r²SCAN predicts that AlB2-type NbB2 (P6/mmm) (+1% strain along [0001], no Poisson relaxation) (remark: without LO-TO splitting) has a highest zone-center phonon frequency of 793 cm⁻¹.

LDA predicts that the tantalum hafnium carbide TaHfC2 (P4/mmm) (remark: without LO-TO splitting) has a highest zone-center phonon frequency of 658 cm⁻¹.

PBEsol gives NbMo3 intermetallic (P4/mmm) an elastic Debye temperature of 443.2 K.

PET-OMat-S (machine-learned potential) gives Ga3BAs4 (P-43m) an energy of mixing from GaAs and BAs in the F-43m structure of 108.7 meV/atom.

LDA predicts that the yttrium ruthenium phosphide YRu2P2 (I4/mmm) has a calculated band gap of 0.00 eV.

WC gives alpha-Ti (P63/mmc) a lowest optical phonon at the zone centre (negative if imaginary) of 119.5 cm⁻¹.

Measurements on Zr2N2S (P-3m1) find a volume of 14.43 Å³/atom (diffraction). PBEsol gives α-Zr2N2S a volume of 14.2 Å³ per atom.

PBEsol predicts that La3Zn2Ag (P-3m1) has a density of states within about 0.4 eV of the Fermi level of 1.001 states/eV per atom and an energy of mixing from LaZn and LaAg in the Pm-3m structure of 10.61 meV/atom.